Computed values

When HfSeTe in P3m1, trigonal is calculated with sX-LDA, the mean atomic volume is 26.0 Å³/atom.
When GaAlO3 in R3m, rhombohedral (0.5 GPa) is calculated with HSE06+D3(BJ), the calculated Eg is 3.66 eV. As measured, GaAlO3 (alloy, R-3c) has a band gap of 6.45 eV (film, XPS energy-loss onset).
We ran DFT (PBEsol) on MnFe2Co3 in P4/mmm, tetragonal ((110) plane strained biaxially by +2.4%, remaining dimensions unchanged) (remark: without LO-TO splitting) and found that its highest-frequency Γ mode without LO–TO splitting is 284 cm^-1.
When ZnIn4N4S in R3m (-1% biaxial strain in the (0001) plane) is calculated with r²SCAN+SOC, the mean atomic volume is 16.1 Å³/atom.
When CdMg3SeTe3 in Amm2, orthorhombic is calculated with evGW0@r²SCAN, the calculated lowest direct band-gap energy E_dir is 2.892 eV.
When La2AsSb in P4/mmm, tetragonal is calculated with PET-OMat-S (machine-learned potential) (remark: without LO-TO splitting), the highest-frequency Γ mode without LO–TO splitting is 145 cm^-1.
We ran DFT-LDA on Rb2NaAgTiSe4 in C222, orthorhombic (2 GPa) and found that its mean atomic volume is 26.8 Å³/atom.
When rock-salt InAs in Fm-3m, cubic is calculated with PET-MAD-S 1.6 (machine-learned potential), the mean atomic volume is 23.0 Å³/atom. Measurements on InAs (F-43m) find a volume of 27.79 Å³/atom (diffraction).